Computed values

Formula	Symmetry	experiment	Method	Calculated band gap Eg [eV]
ZnSnTeO6	P42nm	-	G0W0 with spin-orbit coupling	3.18
Na2ZnPbSn4	P1	-	HSE06 hybrid DFT	0.53
calcite-type aluminum orthoborate	-	-	HSE06 hybrid DFT	7.97
ThMo6Se2S6	P-1	-	HSE06 hybrid DFT	1.27
Li63Al8N8	P3m1	-	r2SCAN meta-GGA	0.00
r-boron nitride	R3m	optical gap = 5.95 eV (3-layer polytype, 8 K, micro-photoluminescence)	DD-r2SCANH	6.77
zinc-blende gallium antimonide	F-43m	band gap = 0.72 eV (zinc blende, 300 K, optical absorption)	HSE06 hybrid DFT	0.86
V2Mo3O14	C2	-	DD-r2SCANH with spin-orbit coupling	4.59
Cr2NbN3	P63/mmc	-	HSE06 hybrid DFT	0.00
Na6CdCl8	Fm-3m	-	r2SCAN meta-GGA	4.87
MoO3	R3	MoO3 (α): band gap = 3.0 eV (approximate, reported values vary from 2.7 to 3.2 eV)	HSE06 hybrid DFT	3.40
LiMg3B8C8	P2	-	r2SCAN meta-GGA	0.00